* tetragonal FeRuGe3(1 0 2) slab (P-4c2, no. 116): r2SCAN (remark: may be polar) surface energy γ 1.28 J/m2
* Mo3Au2N2 (P63/mmc): r2SCAN incompressibility 248 GPa
* orthorhombic Pt2Al (Pnma, no. 62): r2SCAN formation energy from the elements -0.91 eV/atom [observed: Pt2Al (Pmma): formation enthalpy = -0.9121 eV/atom (quoted from the de Boer 1988 and Pretorius 1991 compilations)]
* tetragonal Tb15P14(0 0 1) slab (I4/m, no. 87): the study of adsorption in HSE06+D4 (starting from r2SCAN's structures) ΔE_ads of H (HSE06-D4) -1.16 eV
* tetragonal Ba4Hf3Nb4O15 (P4/mmm, no. 123): r2SCAN surface energy for the energetically favored orientation and termination 1.06 J/m2
* rhombohedral Sc15VRu8OsPt7(10-10) slab (R3m, no. 160): r2SCAN surface energy γ 2.10 J/m2
* tetragonal AgCu2VTe4(0 0 1) slab (P-42m, no. 111): r2SCAN E_vac − E_VBM 4.31 eV
* scheelite-type thallium perrhenate: r2SCAN V/N 18.2 Å3/atom [observed: TlReO4 (P21/c): volume = 18.22 Å³/atom (diffraction)]
* orthorhombic SrGa2Te4 (Cccm, no. 66): r2SCAN+rVV10 formation energy from the elements -0.88 eV/atom
* triclinic NaCrF6 (P-1, no. 2): r2SCAN+U+rVV10 (remark: the magnetic order is undecided) magnetic moment 0.12 μ_B/atom
* tetragonal CsBa2Sr2Ca2H5S4 (I4/mmm, no. 139): r2SCAN r2SCAN high-frequency relative permittivity 4.00
* rhombohedral Mg8Hg4Ti8O11(0001) slab (R-3m, no. 166): r2SCAN vacuum work function 4.44 eV
* CuW2O6 (Immm): r2SCAN+U formation energy from the elements -1.85 eV/atom
* MAX-phase niobium gallium carbide(0001) slab: r2SCAN surface energy γ 2.40 J/m2
* monoclinic NaSr7Zn8O16 (Cm, no. 8): r2SCAN V/N 13.6 Å3/atom
* Pt5Cd2AlSi7 (Cmm2): r2SCAN V/N 16.8 Å3/atom
* monoclinic AgVO4 (C2/c, no. 15), element: O: r2SCAN+U formation energy of a surface O vacancy -0.65 eV
* rhombohedral ordered In0.25Ga0.75Te (R3m, no. 160): r2SCAN+rVV10 shear modulus 16 GPa, Young's modulus 39 GPa
* orthorhombic Sr4ZnPbN2 (Cmmm, no. 65): r2SCAN+rVV10 magnetic moment 0.00 μ_B/atom
* orthorhombic Mn4AuB4 (Immm, no. 71): PBEsol ρ_calc 9.35 g/cm³, energy relative to the most stable decomposition products 103 meV/atom, DOS at the Fermi level 0.51 per eV per atom
* Nb4Pt5Sn5 (I-4), interstitial He: r2SCAN ΔM_tot of the cell on adding one He atom 0.00 Bohr magnetons
* rhombohedral LiNbF6 (lithium hexafluoroniobate) (R-3, no. 148): optB86b-vdW magnetic moment 0.00 μ_B/atom
* hexagonal ScNiAs (P63/mmc, no. 194): HSE06 computed band gap 0.00 eV
* orthorhombic FeIr2(0 1 3) slab (Immm, no. 71): r2SCAN surface energy γ 2.19 J/m2
* tetragonal RuTaO4 (P-421m, no. 113): r2SCAN V/N 11.2 Å3/atom
* NbIr3Ga2 (C2/m): PBEsol ρ_calc 15.13 g/cm³, energy relative to the most stable decomposition products 138 meV/atom, DOS at the Fermi level 0.34 per eV per atom
* hexagonal LiBa2BiTe (P63/mmc, no. 194), V_Te[0] defect, at the Te-rich extreme: r2SCAN+rVV10 E_form 4.67 eV
* Mg8CdMo15O32 (Cm): r2SCAN+U shear modulus 44 GPa, Young's modulus 122 GPa
* tetragonal Ta10NbPd (P4/mmm, no. 123): r2SCAN ρ_calc 15.71 g/cm³, energy relative to the most stable decomposition products 13 meV/atom, energy of cohesion 7.57 eV/atom, DOS at the Fermi level 0.95 per eV per atom
* hexagonal CsNb6W3Si18N36 (P-6m2, no. 187): r2SCAN V/N 13.6 Å3/atom
* orthorhombic Hf15Ti7WMoO48 (Cmm2, no. 35): r2SCANh V/N 11.8 Å3/atom
* orthorhombic Ca5Sn2As6 (Pbam, no. 55): r2SCAN+rVV10 magnetic moment 0.00 μ_B/atom